Calculated properties

formula & space group & case & theory & remark & result & lab value \\
\hline
LuNi$_{2}$B$_{2}$C & I4/mmm, No. 139 & - & PW91 & doubtful: it includes the strain energy of another functional's geometry & formation energy -0.5 eV atom⁻¹ & - \\
BiSbSe$_{3}$ & - & 2D sheet & r²SCAN+D3(BJ) & doubtful & ionization energy 5.9 eV & - \\
Y2Sc2AlInN6 & P2/m & - & r2SCAN meta-GGA & doubtful & direction-averaged hole mass m$_{h}$ (harmonic mean) 0.497 m_0 & - \\
BiRuV$_{2}$O$_{6}$ & R3, No. 146 & - & DFT (PBEsol) & not the ground state & formation energy -1.6 eV atom⁻¹ & - \\
SnGe$_{7}$Si$_{4}$ & Cm, No. 8 & - & GFN1-xTB (tight binding) & - & volume per atom 24 Å^3/atom & - \\
HfGeO4 & I41/a & +6.75% shear strain between [100] and [001] & r2SCAN meta-GGA & doubtful & m$_{e}$* 0.77 m_0 & - \\
SnO$_{2}$ & P3$_{1}$21, No. 152 & - & DFT (PBE) & - & total energy with respect to the P6222 structure -71.42 meV per atom & - \\
ordered Ga$_{0.75}$Al$_{0.25}$N & P3m1, No. 156 & +1% biaxial strain parallel to (0001) & HSE06@PBE & - & calculated band gap 3.8 eV & Ga0.75Al0.25N (alloy): optical gap 4.2 eV (film, nanostructure, 10 K, approximate absorption edge, waveguide layer in GaN quantum dot heterostructure, photoluminescence excitation) \\
Na2MoO4 & Fd-3m & -0.75% biaxial strain in the (111) plane & DFT (PBE) & without LO-TO splitting & top zone-centre optical mode 873 cm^-1 & unstrained Na2MoO4 (cubic spinel, Fd-3m): highest zone-centre phonon 888 cm⁻¹ (powder, 300 K, Raman spectroscopy) \\
W$_{2}$Mo$_{5}$ & C2/m, No. 12 & external pressure of 5 GPa & r2SCAN meta-GGA & - & longest W bond length in the first coordination shell 2.728 Å; volume strain ε$_{V}$ -1.681 % & - \\
ordered Mg$_{0.5}$Hg$_{0.5}$Se & P3m1, No. 156 & - & GLLB-SC & - & calculated band gap 1.1 eV & - \\
Pd$_{4}$Au$_{3}$Ag & C2/m, No. 12 & +3% biaxial strain parallel to (100) & EAM (force field) & - & energy relative to the unstrained structure 10.47 meV per atom; average in-plane normal stress (+ tensile, − compressive) 3.223 GPa & - \\
Ti$_{4}$CN$_{3}$ & C2/m, No. 12 & +2.4% biaxial strain parallel to (001) & DFT (PBEsol) & - & unit-cell parameter a 10.16 Å; unit-cell edge length b 3.059 Å; c lattice constant 5.115 Å; volumetric mass density 5.212 g cm⁻³; average nearest-neighbor distance 2.102 Å; shortest N–neighbor distance in the first coordination shell 2.102 Å & - \\
ZrGeO$_{4}$ & Pmn2$_{1}$, No. 31 & - & RPBE & doubtful: it includes the strain energy of another functional's geometry & formation energy -2.3 eV atom⁻¹ & - \\
GeSi4C5 & P3m1 & - & DFT (PBE) & - & volume per atom 11 Å^3/atom & - \\
ordered Na$_{0.5}$Li$_{0.5}$NbO$_{3}$ & R3, No. 146 & -0.75% biaxial strain parallel to (11-20) & HSE06@PBE & - & calculated smallest direct gap 5.074 eV & - \\